Simulation summary

fluorite-type CoSi2 (Fm-3m, no. 225) / r²SCAN (remark: without LO-TO splitting) / highest optical phonon frequency at Γ: 350 cm-1
PtS (P42/mmc), +1.5% biaxial strain in the (001) plane / GGA-PBE (remark: without LO-TO splitting) / highest optical phonon frequency at Γ: 450 cm-1
GaScO3 (R-3c) / r²SCAN (remark: without LO-TO splitting) / highest optical phonon frequency at Γ: 678 cm-1
Ba2TiNbO6 (Fm-3m, no. 225) / MACE-MPA-0 (machine-learned potential) (remark: without LO-TO splitting) / highest optical phonon frequency at Γ: 608 cm-1
rock-salt LaTe / GGA-PBE (remark: without LO-TO splitting) / highest optical phonon frequency at Γ: 146 cm-1
Ba2HfPbO6 (I4/m) / SevenNet-l3i5 (machine-learned potential) (remark: without LO-TO splitting) / highest optical phonon frequency at Γ: 712 cm-1
CdI2 (R-3m) / rVV10 (remark: without LO-TO splitting) / highest optical phonon frequency at Γ: 141 cm-1
ScIn2GaO6 (R3, no. 146) / MACE-MPA-0 (machine-learned potential) (remark: without LO-TO splitting) / highest optical phonon frequency at Γ: 597 cm-1
ordered Hf0.5Ti0.5O2 (I-4m2, no. 119), (001) biaxial strain, ε = -0.75% / GGA-PBE (remark: without LO-TO splitting) / highest optical phonon frequency at Γ: 677 cm-1
ordered Ga0.5Al0.5As0.5Sb0.5 (P3m1, no. 156) / GGA-PBE (remark: without LO-TO splitting) / highest optical phonon frequency at Γ: 312 cm-1
Al3AsSb2 (P3m1), -3% biaxial strain in the (10-10) plane, other dimensions held / GGA-PBEsol (remark: without LO-TO splitting) / highest optical phonon frequency at Γ: 380 cm-1
epsilon-ZrH2 / GGA-PBEsol (remark: without LO-TO splitting) / highest optical phonon frequency at Γ: 1304 cm-1
Cu3TeS3Cl (R3m, no. 160), (0001)-plane biaxial strain: +1.6%, cell clamped out of plane / GGA-PBE (remark: without LO-TO splitting) / highest optical phonon frequency at Γ: 320 cm-1; vs observed: unstrained Cu3TeS3Cl (R3m): highest zone-centre phonon 359 cm⁻¹ (powder, Raman)
AuCoPtSn (F-43m, no. 216) / MACE-MPA-0 (machine-learned potential) (remark: without LO-TO splitting) / highest optical phonon frequency at Γ: 136 cm-1
CoAu3 (Pm-3m, no. 221) / GGA-PBEsol (remark: not the ground state; without LO-TO splitting) / highest optical phonon frequency at Γ: 170 cm-1
ordered CdSe0.5Te0.5 (R3m, no. 160) / PET-OMAD-S (machine-learned potential) (remark: without LO-TO splitting) / highest optical phonon frequency at Γ: 173 cm-1